GeHfO4 (P2_1); GGA-PBE (remark: doubtful); mh* (harmonic average over directions): 3.064 mₑ
InBi (indium bismuthide) (P4/nmm); GGA-PBEsol; density of electronic states g(E) within roughly 0.2 eV on either side of the Fermi level: 0.266 states/eV per atom
CdZnTe2 (P3m1), +3% (0001) biaxial strain; GGA-PBEsol; elastic strain energy: 13.38 meV per atom; average in-plane stress (tensile positive): 2.308 GPa
La2ScAlO6 (Fm-3m); GGA-PBEsol; electron band mass: 0.57 mₑ
HfPtS4 (P2/m), -0.75% (100) biaxial strain; PET-MAD-S 1.6+D3(BJ) (machine-learned potential); cell volume per atom: 20.4 Å^3/atom
Ta2W2Se7Te (P1), uniaxial strain ε = +2.4% along [001]; PBE+D3(BJ) (remark: doubtful: it relaxed to a cell whose proportions differ from the given one's by over 8%); cell volume per atom: 21.3 Å^3/atom
Sn2Pt2S7Se (Cm), uniaxial strain ε = -3% along [100]; r2SCAN+D3(BJ); longest Pt bond length in the first coordination shell: 2.496 angstrom; mean lateral strain ε_lat: 0.937 %
Ga2AlP3 (P3m1), uniaxial strain ε = +2% along [0001]; GW (G₀W₀@PBE); calculated bandgap: 2.13 eV
GaScO3 (R3m); GGA-PBEsol; cell volume per atom: 11.6 Å^3/atom
Cu (copper) (Fm-3m); optB86b-vdW; cell volume per atom: 11.6 Å^3/atom [experiment: volume = 11.81 Å³/atom (diffraction)]
TiO2 (titanium dioxide) (R32); SevenNet-l3i5+D3(BJ) (machine-learned potential); cell volume per atom: 23.1 Å^3/atom [experiment: TiO2 (P42/mnm): volume = 10.40 Å³/atom (diffraction)]
Ga4S3Te3 (C2/m), under an applied pressure of 3 GPa; r2SCAN+D3(BJ); calculated bandgap: 0.00 eV
ThRu2 (Fd-3m); r²SCAN (remark: doubtful: the average over energy may be far from the value at the Fermi level itself, and can even change the other way); density of electronic states g(E) within roughly 0.2 eV on either side of the Fermi level: 1.185 states/eV per atom
Pb3C2Ge (P3m1); PET-OMat-S (machine-learned potential) (remark: without LO-TO splitting); highest optical phonon frequency at Γ: 440 cm^-1
TaNbMo2Co8 (P3m1), -1% uniaxial strain along [1-100]; r²SCAN (remark: doubtful); cell volume per atom: 12.6 Å^3/atom
cubic perovskite cesium lead bromide, +4.5% shear, axes [110] and [001]; CHGNet 0.3.0+D3(BJ) (machine-learned potential); elastic strain energy: 0.265 meV per atom; shearing stress (τ): 0.048 GPa